[r2SCAN+rVV10] hexagonal NaS6VW2 in P6_3/mcm, #193, temperature: 300: lattice thermal conductivity in its best direction at 300 K by the Boltzmann equation in r2SCAN = 14.79 W/(m K), mean lattice thermal conductivity with one isotope of each element at 300 K by the Boltzmann equation in r2SCAN = 10.25 W/(m K), share of the heat-carrying phonons' scattering that is by four-phonon collisions at 300 K by the Boltzmann equation in r2SCAN = 8.6 %, free path beyond which half of the heat is carried at 300 K by the Boltzmann equation in r2SCAN = 65.1 nm, lattice thermal conductivity along a at 300 K by the Boltzmann equation in r2SCAN = 14.79 W/(m K), lattice thermal conductivity along b at 300 K by the Boltzmann equation in r2SCAN = 14.79 W/(m K)
[r²SCAN] rhombohedral Bi2LaPd2Sc in R3m, #160, temperature: 300: lattice thermal conductivity in its best direction at 300 K by the Boltzmann equation in r2SCAN = 3.23 W/(m K), mean lattice thermal conductivity with one isotope of each element at 300 K by the Boltzmann equation in r2SCAN = 2.86 W/(m K), share of the heat-carrying phonons' scattering that is by four-phonon collisions at 300 K by the Boltzmann equation in r2SCAN = 12.0 %, free path beyond which half of the heat is carried at 300 K by the Boltzmann equation in r2SCAN = 41.9 nm, lattice thermal conductivity along a at 300 K by the Boltzmann equation in r2SCAN = 3.23 W/(m K), lattice thermal conductivity along b at 300 K by the Boltzmann equation in r2SCAN = 3.23 W/(m K)
[r²SCAN] trigonal GeMgO6Te in P312, #149, temperature: 300: lattice thermal conductivity in its best direction at 300 K by the Boltzmann equation in r2SCAN = 16.24 W/(m K), mean lattice thermal conductivity with one isotope of each element at 300 K by the Boltzmann equation in r2SCAN = 13.55 W/(m K), share of the heat-carrying phonons' scattering that is by four-phonon collisions at 300 K by the Boltzmann equation in r2SCAN = 3.5 %, free path beyond which half of the heat is carried at 300 K by the Boltzmann equation in r2SCAN = 43.4 nm, lattice thermal conductivity along a at 300 K by the Boltzmann equation in r2SCAN = 16.24 W/(m K), lattice thermal conductivity along b at 300 K by the Boltzmann equation in r2SCAN = 16.24 W/(m K)
[r2SCAN+rVV10] hexagonal ordered WSe1.5S0.5 in P6_3/mmc, #194, temperature: 300: lattice thermal conductivity in its best direction at 300 K by the Boltzmann equation in r2SCAN = 56.14 W/(m K), mean lattice thermal conductivity with one isotope of each element at 300 K by the Boltzmann equation in r2SCAN = 40.18 W/(m K), share of the heat-carrying phonons' scattering that is by four-phonon collisions at 300 K by the Boltzmann equation in r2SCAN = 2.1 %, free path beyond which half of the heat is carried at 300 K by the Boltzmann equation in r2SCAN = 226.9 nm, lattice thermal conductivity along a at 300 K by the Boltzmann equation in r2SCAN = 56.14 W/(m K), lattice thermal conductivity along b at 300 K by the Boltzmann equation in r2SCAN = 56.14 W/(m K)
[r2SCAN+rVV10] Zn8Bi3Sb13 in P1, temperature: 300: lattice thermal conductivity in its best direction at 300 K by the Boltzmann equation in r2SCAN = 4.76 W/(m K), mean lattice thermal conductivity with one isotope of each element at 300 K by the Boltzmann equation in r2SCAN = 4.36 W/(m K), share of the heat-carrying phonons' scattering that is by four-phonon collisions at 300 K by the Boltzmann equation in r2SCAN = 9.6 %, free path beyond which half of the heat is carried at 300 K by the Boltzmann equation in r2SCAN = 201.1 nm, lattice thermal conductivity along a at 300 K by the Boltzmann equation in r2SCAN = 4.64 W/(m K), lattice thermal conductivity along b at 300 K by the Boltzmann equation in r2SCAN = 4.74 W/(m K)
[r²SCAN] tetragonal O6Sn2Ti in P4_2/mnm, #136, temperature: 300: lattice thermal conductivity in its best direction at 300 K by the Boltzmann equation in r2SCAN = 21.16 W/(m K), mean lattice thermal conductivity with one isotope of each element at 300 K by the Boltzmann equation in r2SCAN = 19.25 W/(m K), share of the heat-carrying phonons' scattering that is by four-phonon collisions at 300 K by the Boltzmann equation in r2SCAN = 4.0 %, free path beyond which half of the heat is carried at 300 K by the Boltzmann equation in r2SCAN = 62.9 nm, lattice thermal conductivity along a at 300 K by the Boltzmann equation in r2SCAN = 17.60 W/(m K), lattice thermal conductivity along b at 300 K by the Boltzmann equation in r2SCAN = 17.60 W/(m K)
[r²SCAN] monoclinic O8Pt3Sn in P2/m, #10, temperature: 300: lattice thermal conductivity in its best direction at 300 K by the Boltzmann equation in r2SCAN = 54.94 W/(m K), mean lattice thermal conductivity with one isotope of each element at 300 K by the Boltzmann equation in r2SCAN = 43.74 W/(m K), share of the heat-carrying phonons' scattering that is by four-phonon collisions at 300 K by the Boltzmann equation in r2SCAN = 5.0 %, free path beyond which half of the heat is carried at 300 K by the Boltzmann equation in r2SCAN = 97.3 nm, lattice thermal conductivity along a at 300 K by the Boltzmann equation in r2SCAN = 36.98 W/(m K), lattice thermal conductivity along b at 300 K by the Boltzmann equation in r2SCAN = 54.94 W/(m K)
[r²SCAN] monoclinic Ba4CaCo2N4 in P2_1/c, #14, temperature: 300 (remark: without scattering by spins): lattice thermal conductivity in its best direction at 300 K by the Boltzmann equation in r2SCAN = 1.39 W/(m K), mean lattice thermal conductivity with one isotope of each element at 300 K by the Boltzmann equation in r2SCAN = 1.17 W/(m K), lattice thermal conductivity along a at 300 K by the Boltzmann equation in r2SCAN = 1.13 W/(m K), lattice thermal conductivity along b at 300 K by the Boltzmann equation in r2SCAN = 1.01 W/(m K), lattice thermal conductivity along c at 300 K by the Boltzmann equation in r2SCAN = 1.38 W/(m K)
[r²SCAN] ZnBe4Se5 in I-4, temperature: 300, grain: 20: lattice thermal conductivity in its best direction at 300 K by the Boltzmann equation in r2SCAN = 25.74 W/(m K), mean lattice thermal conductivity with one isotope of each element at 300 K by the Boltzmann equation in r2SCAN = 30.52 W/(m K), share of the heat-carrying phonons' scattering that is by four-phonon collisions at 300 K by the Boltzmann equation in r2SCAN = 5.5 %, free path beyond which half of the heat is carried at 300 K by the Boltzmann equation in r2SCAN = 223.9 nm, lattice thermal conductivity along a at 300 K by the Boltzmann equation in r2SCAN = 25.74 W/(m K), lattice thermal conductivity along b at 300 K by the Boltzmann equation in r2SCAN = 25.74 W/(m K)
[r2SCAN+rVV10] rhombohedral Al3GeSb3Sn in R3m, #160, temperature: 300: lattice thermal conductivity in its best direction at 300 K by the Boltzmann equation in r2SCAN = 39.47 W/(m K), mean lattice thermal conductivity with one isotope of each element at 300 K by the Boltzmann equation in r2SCAN = 36.58 W/(m K), share of the heat-carrying phonons' scattering that is by four-phonon collisions at 300 K by the Boltzmann equation in r2SCAN = 19.9 %, free path beyond which half of the heat is carried at 300 K by the Boltzmann equation in r2SCAN = 518.7 nm, lattice thermal conductivity along a at 300 K by the Boltzmann equation in r2SCAN = 39.47 W/(m K), lattice thermal conductivity along b at 300 K by the Boltzmann equation in r2SCAN = 39.47 W/(m K)
[r2SCAN+rVV10] tungstenite (tungsten disulfide) in P6_3/mmc, #194, temperature: 300: lattice thermal conductivity in its best direction at 300 K by the Boltzmann equation in r2SCAN = 194.21 W/(m K), mean lattice thermal conductivity with one isotope of each element at 300 K by the Boltzmann equation in r2SCAN = 172.97 W/(m K), share of the heat-carrying phonons' scattering that is by four-phonon collisions at 300 K by the Boltzmann equation in r2SCAN = 5.5 %, free path beyond which half of the heat is carried at 300 K by the Boltzmann equation in r2SCAN = 350.8 nm, lattice thermal conductivity along a at 300 K by the Boltzmann equation in r2SCAN = 194.21 W/(m K), lattice thermal conductivity along b at 300 K by the Boltzmann equation in r2SCAN = 194.21 W/(m K); vs expt.: thermal conductivity = 124 W/(m K) (in the basal plane, 295 K)
[r²SCAN] trigonal AsGaLi in P-3m1, #164, temperature: 300: lattice thermal conductivity in its best direction at 300 K by the Boltzmann equation in r2SCAN = 8.70 W/(m K), mean lattice thermal conductivity with one isotope of each element at 300 K by the Boltzmann equation in r2SCAN = 8.44 W/(m K), share of the heat-carrying phonons' scattering that is by four-phonon collisions at 300 K by the Boltzmann equation in r2SCAN = 8.3 %, free path beyond which half of the heat is carried at 300 K by the Boltzmann equation in r2SCAN = 78.9 nm, lattice thermal conductivity along a at 300 K by the Boltzmann equation in r2SCAN = 8.23 W/(m K), lattice thermal conductivity along b at 300 K by the Boltzmann equation in r2SCAN = 8.23 W/(m K)
[r²SCAN] Ru2HfSi in Fm-3m, temperature: 300: lattice thermal conductivity in its best direction at 300 K by the Boltzmann equation in r2SCAN = 16.04 W/(m K), mean lattice thermal conductivity with one isotope of each element at 300 K by the Boltzmann equation in r2SCAN = 17.92 W/(m K), share of the heat-carrying phonons' scattering that is by four-phonon collisions at 300 K by the Boltzmann equation in r2SCAN = 4.4 %, free path beyond which half of the heat is carried at 300 K by the Boltzmann equation in r2SCAN = 28.1 nm, lattice thermal conductivity along a at 300 K by the Boltzmann equation in r2SCAN = 16.04 W/(m K), lattice thermal conductivity along b at 300 K by the Boltzmann equation in r2SCAN = 16.04 W/(m K)
[r2SCAN+rVV10] monoclinic AuSbTe in C2/c, #15, temperature: 300: lattice thermal conductivity in its best direction at 300 K by the Boltzmann equation in r2SCAN = 3.39 W/(m K), mean lattice thermal conductivity with one isotope of each element at 300 K by the Boltzmann equation in r2SCAN = 2.44 W/(m K), share of the heat-carrying phonons' scattering that is by four-phonon collisions at 300 K by the Boltzmann equation in r2SCAN = 12.0 %, free path beyond which half of the heat is carried at 300 K by the Boltzmann equation in r2SCAN = 38.4 nm, lattice thermal conductivity along a at 300 K by the Boltzmann equation in r2SCAN = 2.78 W/(m K), lattice thermal conductivity along b at 300 K by the Boltzmann equation in r2SCAN = 1.35 W/(m K)
[r2SCAN+rVV10] 4H-aluminum nitride in P6_3mc, #186: lattice thermal conductivity in its best direction at 300 K by the Boltzmann equation in r2SCAN = 265.70 W/(m K)
[r²SCAN] CoBO3 in P6322: lattice thermal conductivity in its best direction at 300 K by the Boltzmann equation in r2SCAN = 49.32 W/(m K)
[r²SCAN] tetragonal Bi2O6Zn in P4_2/mnm, #136, temperature: 300, grain: 50 (remark: without scattering by electrons): lattice thermal conductivity in its best direction at 300 K by the Boltzmann equation in r2SCAN = 7.94 W/(m K), mean lattice thermal conductivity with one isotope of each element at 300 K by the Boltzmann equation in r2SCAN = 7.86 W/(m K), lattice thermal conductivity along a at 300 K by the Boltzmann equation in r2SCAN = 7.94 W/(m K), lattice thermal conductivity along b at 300 K by the Boltzmann equation in r2SCAN = 7.94 W/(m K), lattice thermal conductivity along c at 300 K by the Boltzmann equation in r2SCAN = 7.60 W/(m K)
[r²SCAN] monoclinic ordered Ga0.75Al1.25O3 in Pm, #6, temperature: 300: lattice thermal conductivity in its best direction at 300 K by the Boltzmann equation in r2SCAN = 33.02 W/(m K), mean lattice thermal conductivity with one isotope of each element at 300 K by the Boltzmann equation in r2SCAN = 22.18 W/(m K), share of the heat-carrying phonons' scattering that is by four-phonon collisions at 300 K by the Boltzmann equation in r2SCAN = 2.8 %, free path beyond which half of the heat is carried at 300 K by the Boltzmann equation in r2SCAN = 72.1 nm, lattice thermal conductivity along a at 300 K by the Boltzmann equation in r2SCAN = 13.96 W/(m K), lattice thermal conductivity along b at 300 K by the Boltzmann equation in r2SCAN = 33.02 W/(m K)
[r2SCAN+rVV10] tetragonal ordered In0.5Ga0.5N in I-42d, #122, temperature: 300: lattice thermal conductivity in its best direction at 300 K by the Boltzmann equation in r2SCAN = 65.83 W/(m K), mean lattice thermal conductivity with one isotope of each element at 300 K by the Boltzmann equation in r2SCAN = 67.57 W/(m K), share of the heat-carrying phonons' scattering that is by four-phonon collisions at 300 K by the Boltzmann equation in r2SCAN = 4.2 %, free path beyond which half of the heat is carried at 300 K by the Boltzmann equation in r2SCAN = 216.5 nm, lattice thermal conductivity along a at 300 K by the Boltzmann equation in r2SCAN = 65.83 W/(m K), lattice thermal conductivity along b at 300 K by the Boltzmann equation in r2SCAN = 65.83 W/(m K)
[r2SCAN+rVV10] orthorhombic Ga2InN3 in Cmc2_1, #36: lattice thermal conductivity in its best direction at 300 K by the Boltzmann equation in r2SCAN = 70.80 W/(m K)
[r²SCAN] BeAl2O4 in Fd-3m, temperature: 300, grain: 20: lattice thermal conductivity in its best direction at 300 K by the Boltzmann equation in r2SCAN = 34.96 W/(m K), mean lattice thermal conductivity with one isotope of each element at 300 K by the Boltzmann equation in r2SCAN = 35.18 W/(m K), share of the heat-carrying phonons' scattering that is by four-phonon collisions at 300 K by the Boltzmann equation in r2SCAN = 4.0 %, free path beyond which half of the heat is carried at 300 K by the Boltzmann equation in r2SCAN = 48.6 nm, lattice thermal conductivity along a at 300 K by the Boltzmann equation in r2SCAN = 34.96 W/(m K), lattice thermal conductivity along b at 300 K by the Boltzmann equation in r2SCAN = 34.96 W/(m K); vs expt.: BeAl2O4 (olivine, Pnma): thermal conductivity = 0.23 W/(cm K) (single crystal)
[r²SCAN] hexagonal magnesium oxide (MgO) in P6_3/mmc, #194, temperature: 300: lattice thermal conductivity in its best direction at 300 K by the Boltzmann equation in r2SCAN = 27.77 W/(m K), mean lattice thermal conductivity with one isotope of each element at 300 K by the Boltzmann equation in r2SCAN = 28.20 W/(m K), share of the heat-carrying phonons' scattering that is by four-phonon collisions at 300 K by the Boltzmann equation in r2SCAN = 10.2 %, free path beyond which half of the heat is carried at 300 K by the Boltzmann equation in r2SCAN = 17.5 nm, lattice thermal conductivity along a at 300 K by the Boltzmann equation in r2SCAN = 27.77 W/(m K), lattice thermal conductivity along b at 300 K by the Boltzmann equation in r2SCAN = 27.77 W/(m K); vs expt.: MgO (Fm-3m): thermal conductivity = 60 W/(m K) (295 K)
[r²SCAN] cubic copper tantalum telluride (Cu3TaTe4) in P-43m, #215, temperature: 300: lattice thermal conductivity in its best direction at 300 K by the Boltzmann equation in r2SCAN = 4.43 W/(m K), mean lattice thermal conductivity with one isotope of each element at 300 K by the Boltzmann equation in r2SCAN = 4.49 W/(m K), share of the heat-carrying phonons' scattering that is by four-phonon collisions at 300 K by the Boltzmann equation in r2SCAN = 8.1 %, free path beyond which half of the heat is carried at 300 K by the Boltzmann equation in r2SCAN = 69.9 nm, lattice thermal conductivity along a at 300 K by the Boltzmann equation in r2SCAN = 4.43 W/(m K), lattice thermal conductivity along b at 300 K by the Boltzmann equation in r2SCAN = 4.43 W/(m K)
[r2SCAN+rVV10] rhombohedral BaCdP2Pb in R-3m, #166, temperature: 300: lattice thermal conductivity in its best direction at 300 K by the Boltzmann equation in r2SCAN = 4.71 W/(m K), mean lattice thermal conductivity with one isotope of each element at 300 K by the Boltzmann equation in r2SCAN = 3.64 W/(m K), share of the heat-carrying phonons' scattering that is by four-phonon collisions at 300 K by the Boltzmann equation in r2SCAN = 13.2 %, free path beyond which half of the heat is carried at 300 K by the Boltzmann equation in r2SCAN = 25.0 nm, lattice thermal conductivity along a at 300 K by the Boltzmann equation in r2SCAN = 4.71 W/(m K), lattice thermal conductivity along b at 300 K by the Boltzmann equation in r2SCAN = 4.71 W/(m K)
[r²SCAN] ZnInAl3As4Se in Cm, temperature: 300: lattice thermal conductivity in its best direction at 300 K by the Boltzmann equation in r2SCAN = 15.60 W/(m K), mean lattice thermal conductivity with one isotope of each element at 300 K by the Boltzmann equation in r2SCAN = 13.10 W/(m K), share of the heat-carrying phonons' scattering that is by four-phonon collisions at 300 K by the Boltzmann equation in r2SCAN = 8.1 %, free path beyond which half of the heat is carried at 300 K by the Boltzmann equation in r2SCAN = 246.6 nm, lattice thermal conductivity along a at 300 K by the Boltzmann equation in r2SCAN = 11.99 W/(m K), lattice thermal conductivity along b at 300 K by the Boltzmann equation in r2SCAN = 15.60 W/(m K)
[r²SCAN] monoclinic aluminum orthoborate (AlBO3) in C2/c, #15, temperature: 300: lattice thermal conductivity in its best direction at 300 K by the Boltzmann equation in r2SCAN = 43.60 W/(m K), mean lattice thermal conductivity with one isotope of each element at 300 K by the Boltzmann equation in r2SCAN = 33.37 W/(m K), share of the heat-carrying phonons' scattering that is by four-phonon collisions at 300 K by the Boltzmann equation in r2SCAN = 3.0 %, free path beyond which half of the heat is carried at 300 K by the Boltzmann equation in r2SCAN = 78.6 nm, lattice thermal conductivity along a at 300 K by the Boltzmann equation in r2SCAN = 29.98 W/(m K), lattice thermal conductivity along b at 300 K by the Boltzmann equation in r2SCAN = 27.37 W/(m K)
[r²SCAN] rhombohedral OPPrZn: lattice thermal conductivity in its best direction at 300 K by the Boltzmann equation in r2SCAN = 11.51 W/(m K)
[r²SCAN] tetragonal BeO2Zn in I-42d, #122, temperature: 300: lattice thermal conductivity in its best direction at 300 K by the Boltzmann equation in r2SCAN = 28.38 W/(m K), mean lattice thermal conductivity with one isotope of each element at 300 K by the Boltzmann equation in r2SCAN = 28.27 W/(m K), share of the heat-carrying phonons' scattering that is by four-phonon collisions at 300 K by the Boltzmann equation in r2SCAN = 4.3 %, free path beyond which half of the heat is carried at 300 K by the Boltzmann equation in r2SCAN = 164.9 nm, lattice thermal conductivity along a at 300 K by the Boltzmann equation in r2SCAN = 28.38 W/(m K), lattice thermal conductivity along b at 300 K by the Boltzmann equation in r2SCAN = 28.38 W/(m K)
[r2SCAN+rVV10] tetragonal Fe4SiTa2Zn in P4/mmm, #123, temperature: 300: lattice thermal conductivity in its best direction at 300 K by the Boltzmann equation in r2SCAN = 21.59 W/(m K), mean lattice thermal conductivity with one isotope of each element at 300 K by the Boltzmann equation in r2SCAN = 21.44 W/(m K), share of the heat-carrying phonons' scattering that is by four-phonon collisions at 300 K by the Boltzmann equation in r2SCAN = 1.8 %, free path beyond which half of the heat is carried at 300 K by the Boltzmann equation in r2SCAN = 83.3 nm, lattice thermal conductivity along a at 300 K by the Boltzmann equation in r2SCAN = 21.59 W/(m K), lattice thermal conductivity along b at 300 K by the Boltzmann equation in r2SCAN = 21.59 W/(m K)
[r²SCAN] monoclinic AgGaS3Zn in Cm, #8: lattice thermal conductivity in its best direction at 300 K by the Boltzmann equation in r2SCAN = 3.73 W/(m K), mean lattice thermal conductivity with one isotope of each element at 300 K by the Boltzmann equation in r2SCAN = 3.18 W/(m K), share of the heat-carrying phonons' scattering that is by four-phonon collisions at 300 K by the Boltzmann equation in r2SCAN = 27.3 %, free path beyond which half of the heat is carried at 300 K by the Boltzmann equation in r2SCAN = 94.4 nm, lattice thermal conductivity along a at 300 K by the Boltzmann equation in r2SCAN = 2.72 W/(m K), lattice thermal conductivity along b at 300 K by the Boltzmann equation in r2SCAN = 3.73 W/(m K)
[r²SCAN] La3Al5O12 in Ia-3d: lattice thermal conductivity in its best direction at 300 K by the Boltzmann equation in r2SCAN = 7.77 W/(m K)
[r²SCAN] trigonal BLaO5Si in P3_1, #144: lattice thermal conductivity in its best direction at 300 K by the Boltzmann equation in r2SCAN = 5.30 W/(m K), ratio of the lattice thermal conductivity to the linear expansion at 300 K in r2SCAN = 1.03 MW/m